DFT results

Within PBE, pyrite-type RhSe2 is found to have a ΔEf of -0.39 eV per atom.
Within PBE0, Ruddlesden-Popper Sr2TiO4 (space group I4/mmm, #139) is found to have a computed bandgap energy of 4.24 eV. Measurements on it find a band gap of 3.5 eV (powder, UV-Vis against BaSO4).
TiTaVC3 (space group I4mm, #107) was studied in PET-OMat-S (machine-learned potential), where its lowest zone-centre optic mode frequency (negative when imaginary) equals 173.4 cm^-1.
Within PET-OMAD-S (machine-learned potential), KYO2 (space group R-3m, #166) (with the lattice vectors of KLaO2) is found to have a single-crystal elastic constant C44 of 18.88 GPa, a Poisson's ratio (Hill) of 0.191, a polycrystalline longitudinal sound velocity of 5.004 km s⁻¹, a transverse elastic wave velocity in the polycrystal of 3.092 km s⁻¹ and a Debye temperature from elastic constants of 387.6 K.
Within LDA, fluorite CaF2 (with the lattice vectors of CdF2) is found to have a computed lowest direct bandgap of 7.850 eV. In experiments on unstrained CaF2 (fluorite, Fm-3m), the smallest direct gap is 11.7 eV (single crystal, Γ15-Γ1 interband transition, above exciton peak, reflection spectra).
hcp Zn was studied in PBEsol, where its bulk modulus equals 75 GPa. When it is measured, the bulk modulus is 69.4 GPa (hcp, polycrystal, 293 K).
NbRuAl2 (space group I-4m2, #119) was studied in r2SCAN+rVV10, where its electronic density of states near the Fermi level (within about 0.2 eV) equals 0.473 states/eV per atom and its average Fermi velocity equals 4.155 10⁵ m/s.
β-LiAl (space group Fd-3m) (+3% uniaxial strain along [111]) was studied in r2SCAN, where its ρph(300 K) in the ab plane equals 35.66 μΩ cm, its e-ph resistivity at 300 K (I ∥ c) equals 27.54 μΩ cm, its λep equals 0.237 and its electronic mean free path ℓ at 300 K equals 16.82 nm. In the lab, unstrained LiAl (Fd-3m) shows a resistivity of 27 μΩ cm (295 K) and a resistivity of 21 μΩ cm (295 K).